tetragonal OsMnV2 in P4/mmm, #123 | DFT-r2SCAN | atomic volume 12.6 A^3/atom
orthorhombic GaIn4As4Sb in Imm2, #44 | DFT-r2SCAN | atomic volume 28.6 A^3/atom
Rh3Cu4 in I4/mmm | DFT-r2SCAN | atomic volume 12.5 A^3/atom
double perovskite OsCuSr2O6 | DFT-PBEsol (remark: doubtful) | atomic volume 12.1 A^3/atom
monoclinic CoBaSe2O8 in C2/m, #12 | DFT-r2SCAN | atomic volume 14.9 A^3/atom
tetragonal rubidium hexachlorotellurate (Rb2TeCl6) in I4/m, #87 | DFT-PBEsol | atomic volume 29.6 A^3/atom; vs measured: Rb2TeCl6 (Fm-3m): volume = 29.77 Å³/atom (diffraction)
Sr2Si in Pnma | PET-OMAD-S (machine-learned potential) | atomic volume 31.9 A^3/atom; vs measured: volume = 33.35 Å³/atom (diffraction)
tetragonal Sn2NiRuTa2 in I-42d, #122 | DFT-PBEsol | atomic volume 18.4 A^3/atom
Au8AgIn2 in Immm | DFT-r2SCAN | atomic volume 19.0 A^3/atom
monoclinic MoHf3C2N2 in C2, #5 | PET-OMAD-S (machine-learned potential) | atomic volume 11.4 A^3/atom
InCl3 in C2/m | BEEF-vdW | atomic volume 29.1 A^3/atom
rhombohedral Bi2CuRb5 in R-3m, #166 | DFT-PBEsol | atomic volume 40.7 A^3/atom
PbBiSbO6 in P312 | DFT-PBEsol | atomic volume 15.3 A^3/atom
orthorhombic W3S4TeSe in Imm2, #44 | rev-vdW-DF2 | atomic volume 20.2 A^3/atom
TaTi3V4Si4 in I4mm | DFT-PBEsol | atomic volume 14.2 A^3/atom
tetragonal MnMgRb2F6 in P4/mmm, #123 | mBEEF (remark: not the ground state) | atomic volume 14.6 A^3/atom
orthorhombic BiPbFr in Imm2, #44 | DFT-PBEsol | atomic volume 41.0 A^3/atom
monoclinic Bi2AsS2 in C2/m, #12 | PET-OMat-S (machine-learned potential) | atomic volume 26.9 A^3/atom
triclinic Au4Ni4Y5La in P1, #1 | DFT-HSE06 | atomic volume 21.6 A^3/atom
monoclinic BiSrO2Cl in P21/m, #11 | DFT-PBEsol | atomic volume 21.4 A^3/atom
orthorhombic Zn5CuHf6 in Immm, #71 | DFT-PBEsol | atomic volume 17.1 A^3/atom
PbSn2SSe2 in Fmmm | DFT-r2SCAN | atomic volume 27.1 A^3/atom
monoclinic Mo2TiS3Se3 in Cm, #8 | r2SCAN+D3(BJ) | atomic volume 19.5 A^3/atom
cubic RhNiMo6 in Pm-3, #200 | DFT-HSE06 | atomic volume 14.6 A^3/atom